Computed values

crystal; space group; system; lab value; functional; result
ZnIn2Te4; I-4; -; -; DFT-r2SCAN; E_f -0.51 eV atom⁻¹
GdCrB4; Pbam; -; -; DFT-r2SCAN; E_f -0.65 eV atom⁻¹
SmInS3; Pnma; -; SmInS3 (orthorhombic, Pbam): density = 5.08 g/cm³ (directly measured density); DFT-r2SCAN; "theoretical density 5.68 g/cm^3; E_hull (compound itself excluded from the hull) 74 meV atom⁻¹"
Ni34Ti3O40; I4/mmm; -; -; r²SCAN+U; "MFP above which phonons contribute half of κ_L at 300 K from the Boltzmann transport equation with r²SCAN+U 153.5 nm; four-phonon scattering fraction for heat-carrying modes at 300 K from the Boltzmann transport equation with r2SCAN+U 4.5 %"
CsTe4; P21/c; -; -; DFT-r2SCAN; optical dielectric constant calculated with r2SCAN 11.30
BaDy2CoO5; Immm; -; -; r²SCAN+U; "theoretical density 8.05 g/cm^3; E_hull (compound itself excluded from the hull) 12 meV atom⁻¹"
RbCa2Nb3O10; P4/mmm; -; -; r²SCAN with the gap of HSE06, with independent particles; "maximum principal long-wavelength index of refraction 2.05; single-oscillator energy E_0 8.6 eV"
Mg3ZnO4; Pm-3m; (110) surface; -; DFT-r2SCAN; surface energy γ 1.61 J m-2
BiCuOTe; P4/nmm; -; -; DFT-r2SCAN; "theoretical density 8.84 g/cm^3; E_hull (compound itself excluded from the hull) 24 meV atom⁻¹; cohesive energy of the solid 3.42 eV atom⁻¹"
Hg3BeS4; I-42m; -; -; DFT-HSE06; calculated bandgap energy 1.41 eV
SrSi2; P6/mmm; -; SrSi2 (P4332): volume = 23.04 Å³/atom (diffraction); DFT-r2SCAN; average volume per atom 22.8 Å³/atom
SrP3; C2/m; -; -; r²SCAN+rVV10; average volume per atom 22.1 Å³/atom